First-principles data

| Compound | Symmetry | Case | Functional | Remark | Result | observed |
|---|---|---|---|---|---|---|
| V₃W₂Al (1 1 0) | P4/mmm | 8.8 Å film | PBEsol | - | electron work function 4.92 eV | - |
| Sc₆GeS₅ | C2/m | - | r2SCAN+SOC | doubtful: it includes the strain energy of another functional's geometry | formation energy from the elements -1.97 eV atom⁻¹ | - |
| MgAu₂F₈ | C2/m | free-standing 2D crystal, 1 layer | rVV10 | - | VBM depth below vacuum 8.27 eV | - |
| In₅Ga₃TeSe₇ | Pm | As_{Se} defect (site 1 of 7), 7.14% As | rVV10 | - | theoretical energy of the lowest unoccupied state relative to the highest occupied state 0.000 eV | - |
| MgVPd14 | P4/mmm | neutral Mg-on-Pd antisite (site 1 of 5), 32-atom cell, from the pure elements | r2SCAN | doubtful | E_form -1.61 eV | - |
| Ga3Al2P5 | C2 | Sn substituting for P (site 3 of 3), 1 in 15 | r2SCAN+SOC | - | theoretical largest spacing between adjacent energy levels near the Fermi level 1.421 eV; theoretical energy of the lowest unoccupied state relative to the highest occupied state 0.000 eV | - |
| Na₂Ba₂UO₂S₄ | P-1 | P_{O} defect, 1 in 6 | PBEsol | doubtful | maximum local spin moment 0.617 Bohr magnetons | - |
| GdPt₂In | - | (10-10) surface slab, about 8 Å thick | r2SCAN | - | density of states within about 0.2 eV of the Fermi energy 0.466 states/eV per atom; spin polarization P close to the Fermi level 1.64 %; maximum local spin moment 6.882 Bohr magnetons | - |
| MgCd₂Zn₂Se₅ | R3m | neutral Seᵢ defect, 40-atom cell | r2SCAN | - | maximum host-atom displacement 1.161 Å | - |
| Fr₄OCl₂ | - | (100) surface slab, about 14 Å thick (on the ordered crystal's own axes), with Rb for the outermost Fr | HSE06 | - | electron affinity χ 1.38 eV | - |
| Sc₂HfP₂ | P4/mbm | - | mBEEF | - | density of states within about 0.2 eV of the Fermi energy 0.758 states/eV per atom | - |
| KAg2SbSe4 | I-42m | (100) surface, 10.5 Å film | HSE06 | doubtful: the cells may differ in a second way, such as a distortion that only some of them made, so their differences needn't come from the stated change | theoretical VBM–CBM gap 1.67 eV | - |
| Co3Zn | P4/mmm | neutral Co vacancy (next to 12 Co), 32-atom cell | PBEsol+DMFT | - | highest long-lived on-site d-electron moment in the paramagnetic (PM) phase 0.796 Bohr magnetons; maximum equal-time d-shell moment 1.609 Bohr magnetons | - |
| rock-salt CaO | Fm-3m | - | r2SCAN | - | atomic volume 13.8 Å³ per atom | volume = 13.91 Å³/atom (diffraction) |
| thortveitite-type Sc2Ge2O7 | C2/m | Ag substituting for Ge, 1 in 6 | MS1 | doubtful: it includes the strain energy of another functional's geometry | energy of substitution 7.10 eV | - |
| PtV₂Te₆ | C2/m | free-standing 2D crystal, 1 layer | rVV10 | - | density of states within about 0.2 eV of the Fermi energy 0.592 states/eV per atom; spin polarization P close to the Fermi level 51.80 %; maximum local spin moment 1.401 Bohr magnetons | - |